DFT results

We ran B3LYP on KNaCd2Sb2 (P-3m1) (remark: doubtful: it relaxed to a cell whose proportions differ from the given one's by over 8%) and found that its theoretical widest gap near the Fermi level is 0.877 eV and its theoretical gap between filled and empty levels is 0.877 eV. We ran DFT-HSE06 on Ga4Al4As7Sb (Cm) and found that its theoretical widest gap near the Fermi level is 1.400 eV and its theoretical gap between filled and empty levels is 1.400 eV. When a neutral vacant O site (VO) (next to 2 Mg and 4 Zn) in MgZn3O4 (P21/m) (32-atom simulation cell) is calculated with DFT-HSE06, the theoretical widest gap near the Fermi level is 2.001 eV and the theoretical gap between filled and empty levels is 2.001 eV. Experimentally, MgZn3O4 (alloy, P63mc) has a band gap of 3.83 eV (film, optical absorption). When a neutral vacant F site (VF) (site 2 of 4) in GaF3 (Cmcm) (24-atom simulation cell) is calculated with GW (G0W0 from r²SCAN), the theoretical widest gap near the Fermi level is 4.900 eV and the theoretical gap between filled and empty levels is 2.554 eV. Experimentally, undoped GaF3 (R-3c) has a band gap of 9.8 eV.